Task: estimate the PBEsol result for WTeO<sub>6</sub> (space group Cmmm, orthorhombic) ((100)-plane biaxial strain: +1.6%).
Answer: effective mass of electrons 0.37 m_0

Q: What does PBEsol give for VNiBi (space group P6<sub>3</sub>/mmc, hexagonal) (remark: not the ground state)?
A: The formation energy from the elements is 0.25 eV per atom.

Task: estimate the GW (G0W0 from r2SCAN) result for Sr2Ga2Se5 (space group Ima2).
Answer: calculated smallest direct gap 1.081 eV

Q: What does rVV10 give for C<sub>28</sub>H<sub>12</sub>F<sub>4</sub>N<sub>4</sub>O<sub>2</sub>S<sub>2</sub> (space group P-1, triclinic)?
A: The average volume per atom is 10.9 Å³ per atom.
Experiment gives it a volume of 11.58 Å³/atom (298 K, diffraction).

Task: estimate the r²SCAN result for NaCa<sub>2</sub>Ga<sub>4</sub> (space group Immm, orthorhombic) ((100)-plane biaxial strain: -0.75%).
Answer: average volume per atom 23.7 Å³ per atom

Task: estimate the rVV10 result for C3H9ClSn (space group P21/m).
Answer: effective mass of electrons 0.59 m_0

Q: What does PBEsol give for V<sub>4</sub>Fe<sub>2</sub>NiPtSn<sub>4</sub> (space group I-4, tetragonal)?
A: The average volume per atom is 16.6 Å³ per atom.

Task: estimate the r²SCAN result for Rh<sub>10</sub>SnGe<sub>5</sub> (space group Pm, monoclinic) (under biaxial strain of +3% in the (001) plane, other dimensions fixed).
Answer: DOS within ~0.4 eV of E<sub>F</sub> 0.550 states/eV per atom, elastic strain energy 31.33 meV/atom and mean in-plane stress (negative in compression) 10.49 GPa